DFT results

orthorhombic BaCr2O5 (space group Pmmn), uniaxially strained by +4.5% along [001] by HISS -> theoretical energy gap 3.85 eV
orthorhombic Mg2AgF5 (space group Cmcm), biaxial ε∥ = +2%, (001) plane by r2SCAN -> atomic volume 12.7 Å^3/atom
V2Ni12Si7 (space group P-3) by MACE-MPA-0 (machine-learned potential) (remark: without LO-TO splitting) -> highest Γ-point phonon frequency 401 cm^-1
orthorhombic SrSiOSe2 (space group P2_12_12_1) by SevenNet-0 (machine-learned potential) -> formation enthalpy -1.80 eV atom⁻¹
monoclinic ordered Cd0.4Zn0.6Se0.2S0.2Te0.6 (space group Cm) by PET-MAD-S 1.6 (machine-learned potential) -> total energy with respect to the Cm configuration with 67% unlike-atom pairs -9.211 meV per atom
brownmillerite-type Sr2In2O5, uniaxially strained by -1% along [010] by PBEsol (remark: doubtful) -> hole eff. mass (directional harmonic avg.) 0.716 m_e
tetragonal Ta4Nb4Mo (space group I4/mmm) by PET-OMat-S (machine-learned potential) -> shear modulus (VRH average) 20.37 GPa, E_VRH 58.92 GPa, C11 248.8 GPa, C12 150.2 GPa, C13 150.6 GPa, C33 251.5 GPa
triclinic C12H12N2Te2 (space group P-1), at a pressure of 2 GPa by LDA -> atomic volume 9.5 Å^3/atom; vs observed: C12H12N2Te2 (P-1) at ambient pressure: volume 11.63 Å³/atom (93 K, diffraction)